First-principles data

Calculations on ScBi2Sb in Cmc21 with PBEsol yield a ΔH$_{f}$ of -0.36 eV per atom.
With rev-vdW-DF2, we obtain for Li$_{2}$InNiF$_{8}$ in Cmmm a ΔH$_{f}$ of -2.45 eV per atom.
With r²SCAN, we obtain for Li$_{2}$CdSiS$_{2}$Se$_{2}$ in Cc (+1.5% biaxial strain in the (001) plane, other dimensions held) an electron band mass of 0.24 m_e.
Calculations on L10 CoPt in P4/mmm (+3.38% shear strain between [100] and [001]) with PBEsol yield a net magnetic moment μ of 1.08 μ_B/atom. Experimentally, unstrained CoPt (P4/mmm) has a net moment of 1.2 μB/atom.
Calculations on anticotunnite Li$_{2}$O (-1.5% biaxial strain in the (100) plane) with GLLB-SC yield an electron band mass of 0.84 m_e.
Calculations on CaNiO2 in P4/mmm (at 12 GPa) with HSE06 (remark: doubtful) yield a calculated minimum vertical band gap of 2.535 eV.
Calculations on HgHfN$_{2}$ in P3m1 with SCAN+rVV10 yield an electron band mass of 0.14 m_e.
Calculations on Sr8Ir4Fe3Co in R3m with r²SCAN yield a ΔH$_{f}$ of -0.15 eV per atom.
With r²SCAN, we obtain for SrV$_{2}$MoO$_{8}$ in C2/m (-2.25% biaxial strain in the (010) plane) a maximum spin magnetic moment on a single atom of 1.369 μB, an E(ε) − E(0) of 5.278 meV per atom and a mean in-plane stress (negative in compression) of -2.385 GPa.
Calculations on AlBiSe in Pnma with PBEsol yield a calculated bandgap energy of 0.61 eV.
Calculations on HfPtS$_{2}$Se$_{2}$ in Cm with rVV10 (remark: doubtful) yield a hole effective mass (harmonic mean over directions) of 0.602 m_e.
With BEEF-vdW, we obtain for 1T-TaSe$_{2}$ a density of states N(E) averaged over approximately E$_{F}$ ± 0.2 eV of 0.563 states/eV per atom, a mean Fermi velocity ⟨v$_{F}$⟩ of 4.741 10⁵ m/s, a VRH shear modulus G of 16.74 GPa, a Young's modulus (Voigt–Reuss–Hill average) of 39.17 GPa, an elastic stiffness constant C$_{11}$ of 116.1 GPa and an elastic stiffness constant C$_{12}$ of 18.31 GPa.
Calculations on Sn6SSe3Te2 in P3m1 (on the lattice of Ge6SSe3Te2) with HSE06 yield a calculated bandgap energy of 0.00 eV.
With r²SCAN, we obtain for ordered Hg$_{0.4}$Cd$_{0.6}$Te in R3m a volume per atom of 35.4 Å³ per atom.
Calculations on VSe in Cmcm with PBEsol (remark: doubtful: the gap is so narrow that the bands may be inverted) yield a hole effective mass (harmonic mean over directions) of 0.347 m_e.
Calculations on In7GaAs4Bi4 in Pm (+1% uniaxial strain along [010], other dimensions held) with r²SCAN yield an E(ε) − E(0) of 0.726 meV per atom and a uniaxial tensile stress (negative in compression) of 0.737 GPa.
With rev-vdW-DF2, we obtain for HfPtS$_{3}$Te in P3m1 (+4.5% uniaxial strain along [0001]) (remark: doubtful: the gap is so narrow that the bands may be inverted) a hole effective mass (harmonic mean over directions) of 2.789 m_e.
Calculations on ordered Sr$_{0.5}$Ca$_{0.5}$Sn$_{2}$ in P2/m with MACE-MPA-0 (machine-learned potential) yield a min. optical phonon freq. at Γ (imag. as negative) of 16.33 cm⁻¹.
Calculations on Lu2MnIr4As3 in P-4m2 with r²SCAN (remark: not the ground state) yield a net magnetic moment μ of 0.36 μ_B/atom.
Calculations on HfRu3C in Pm-3m (-0.8% biaxial strain in the (110) plane) with r²SCAN yield a calculated bandgap energy of 0.00 eV.
With r²SCAN, we obtain for MgTlO$_{6}$Cl in P312 a length of lattice vector c of 4.605 Å.
With r²SCAN, we obtain for HgZn$_{3}$SeTe$_{3}$ in Amm2 an a of 4.326 Å, a b-axis length of 8.670 Å, a length of lattice vector c of 12.26 Å, a ρ of 6.202 g/cc and a mean distance to the closest neighbouring atom of 2.609 Å.
With MACE-MPA-0 (machine-learned potential), we obtain for MgY$_{2}$O$_{4}$ in Cmce a volume per atom of 12.7 Å³ per atom.
With SG4, we obtain for AlW$_{8}$ in I4/mmm a density of states N(E) averaged over approximately E$_{F}$ ± 0.2 eV of 0.546 states/eV per atom.
Calculations on In6WO12 in R-3 with mBJ yield a calculated minimum vertical band gap of 4.016 eV.
Calculations on Cr2TiW2N5 in P-6m2 (P-6m2 order with 0% unlike pairs) with r²SCAN yield a density of states N(E) averaged over approximately E$_{F}$ ± 0.4 eV of 0.704 states/eV per atom.
With MACE-MPA-0 (machine-learned potential), we obtain for Cd$_{4}$SnO$_{5}$ in I4/mmm a volume per atom of 14.2 Å³ per atom.
With PET-MAD-S 1.6 (machine-learned potential), we obtain for MgCu$_{2}$SiSSe$_{3}$ in Cm (+1.6% biaxial strain in the (001) plane) a volume per atom of 21.3 Å³ per atom.
With HLE17, we obtain for fcc Cu (+3% uniaxial strain along [001], other dimensions held) a density of states N(E) averaged over approximately E$_{F}$ ± 0.2 eV of 0.255 states/eV per atom and a mean Fermi velocity ⟨v$_{F}$⟩ of 13.07 10⁵ m/s.
With HSE06, we obtain for Mg$_{2}$C$_{3}$ in Pnnm (+2% biaxial strain in the (001) plane, other dimensions held) a mean distance to the closest neighbouring atom of 1.686 Å, a minimum first-shell distance around Mg of 2.226 Å and a longest Mg–neighbour distance in the first coordination sphere of 2.529 Å.
Calculations on Cu2CdIn2Se5 in Cm with HSE06 yield a calculated bandgap energy of 0.62 eV.
With LDA, we obtain for InTaF$_{6}$ in R$\bar{3}$ (remark: doubtful: it includes the strain energy of another functional's geometry) a ΔH$_{f}$ of -3.09 eV per atom.